| crystal | space group | system | theory | remark | result | experimental value |
|---|---|---|---|---|---|---|
| alpha-TiPd | - | - | hybrid DFT (HSE06) | - | volume 15.4 Å³/atom | TiPd (Pm-3m): volume = 16.08 Å³/atom (diffraction) |
| Ir3Co | Pm-3m | on the lattice of Ir3Rh | DFT (PBEsol) | without LO-TO splitting | highest zone-center phonon 173 cm-1 | - |
| cadmium telluride (CdTe) | - | +1% uniaxial strain along [001] | DFT (PBEsol) | - | lowest optical phonon at the zone centre (negative if imaginary) 140.8 cm⁻¹; mean lattice thermal conductivity at 300 K 6.798 W/(m K); lattice thermal conductivity across the c axis at 300 K 6.733 W/(m K); lattice thermal conductivity along the c axis at 300 K 6.926 W/(m K); mean lattice thermal conductivity at 300 K with a single isotope of each element 6.968 W/(m K) | unstrained CdTe (F-43m): thermal conductivity = 0.06 W/(cm K) (298 K, approximate value), thermal conductivity = 7.5 W/(m K) (300 K); unstrained CdTe (zincblende, F-43m): thermal conductivity = 0.0628 W/(cm K) (approximate) |
| orthorhombic CaZn4Se4Te | Imm2, no. 44 | +3% shear strain between [100] and [010] | DD-r2SCANH+SOC | - | calculated smallest direct gap 2.254 eV | - |
| rhombohedral MgHfSe3 | R-3, no. 148 | - | PET-OMat-S (machine-learned potential) | - | lowest optical phonon at the zone centre (negative if imaginary) 57.94 cm⁻¹ | - |
| tetragonal Fe3CoMn2 | P4/mmm, no. 123 | at 10 GPa | SevenNet-l3i5 (machine-learned potential) | without LO-TO splitting | highest zone-center phonon 434 cm-1 | - |
| rhombohedral ordered Mg0.5Zn0.5O | R3m, no. 160 | -1.5% biaxial strain in the (0001) plane, other dimensions held | rigid-ion Morse (force field) | - | energy relative to the unstrained cell 5.400 meV/atom; mean in-plane stress, positive in tension -5.031 GPa | - |
| orthorhombic PbMg2S2Se | Cmc21, no. 36 | - | hybrid DFT (HSE06) | - | volume 27.0 Å³/atom | - |
| trigonal TiP2O6F2 | P-3m1, no. 164 | - | r2SCAN+D3(BJ) | - | volume 12.6 Å³/atom | - |
| K2NaYI6 | R3 | - | hybrid DFT (HSE06) | - | calculated band gap 4.50 eV | - |
| orthorhombic Co3Al2B2 | Cmmm, no. 65 | - | HSEsol | - | calculated band gap 0.00 eV | - |
| rhombohedral Ti2GeN | R-3m, no. 166 | - | DFT (PBEsol) | - | resistivity at 300 K 22.7 μΩ cm | - |
| triclinic Mg4Zn2Te3S3 | P1, no. 1 | - | DFT (r2SCAN) | - | calculated smallest direct gap 2.400 eV | - |
| monoclinic WTi4 | C2/m, no. 12 | - | DFT (PBEsol) | - | elastic Debye temperature 336.9 K | - |
| orthorhombic Ca2VO3 | Immm, no. 71 | -1.6% uniaxial strain along [010] | HLE16 | - | largest spin moment on one atom 2.873 μB | - |
| trigonal GaAl2P2As | P3m1, no. 156 | +1.5% biaxial strain in the (0001) plane | DFT (r2SCAN) | - | lattice constant a 3.972 Å; lattice constant c 9.515 Å; density 3.327 g/cm³; mean distance to the nearest neighbour 2.388 Å; shortest distance from As to its first shell of neighbours 2.440 Å; longest distance from As to its first shell of neighbours 2.454 Å | - |